According to LDA, AlBN₂(010) surface (space group No. 26) (d_slab = 5.0 Å) has a theoretical lowest direct bandgap of 2.019 eV.
At the HSE06 level, a film, in (100) orientation, of Mg₄ZnO₅ (roughly 9 Å in thickness, a {211} face of the cubic parent, outermost magnesium substituted with tin) shows a theoretical lowest direct bandgap of 2.168 eV.
At the HSE06@PBE level, HfO₂ (space group No. 29) shows a theoretical lowest direct bandgap of 6.562 eV. When HfO2 (monoclinic, P21/c) is measured, the smallest direct gap is 5.61 eV (powder, 300 K, diffuse reflectance).
According to HSE06, B1 CdO(001) surface (d_slab = 9.4 Å) has a theoretical lowest direct bandgap of 2.382 eV. Experimentally, bulk CdO (Fm-3m) has a smallest direct gap of 2.35 eV (295 K).
At the HSE06@PBE level, SrTe₂ (space group No. 205) shows a theoretical lowest direct bandgap of 2.492 eV.
According to PBE+D3, the (0001) surface plane of lonsdaleite (C) (space group No. 194) (12.5 Å thick hydrogen-passivated film) (remark: doubtful) has a theoretical lowest direct bandgap of 4.079 eV. Experimentally, bulk C (diamond) has a smallest direct gap of 7.3 eV (E0' transition).
According to AM05, rocksalt NaBr(110) surface (space group No. 225) (d_slab = 6.3 Å) has a theoretical lowest direct bandgap of 3.687 eV. In the lab, bulk NaBr (Fm-3m) shows a band gap of 7.1 eV.
According to PBEsol, the (010) surface of Ta2O5 (space group Cmmm) (19.7 Å film) has a theoretical lowest direct bandgap of 1.920 eV. When bulk Ta2O5 (Amm2) is measured, the band gap is 4.0 eV (powder, diffuse reflectance).
According to PBEsol+D3(BJ), wurtzite CdS has a theoretical lowest direct bandgap of 1.347 eV. Experiment gives it a band gap of 2.42 eV (bulk).
At the RPBE level, a two-dimensional (2D) nanosheet of WSSe (space group No. 160) (1-layer-thick film) shows a theoretical lowest direct bandgap of 1.823 eV. Experiment gives WSSe (alloy, P63/mmc) an optical gap of 1.77 eV (1 layer, micro-photoluminescence peak).
At the r²SCAN level, GeSi₃(112̄0) surface (space group No. 160) (5.8 Å thick hydrogen-passivated film) shows a theoretical lowest direct bandgap of 1.719 eV.
According to PBE, zincblende HfC(110) surface (space group No. 216) (d_slab = 7.1 Å) has a theoretical lowest direct bandgap of 0.363 eV.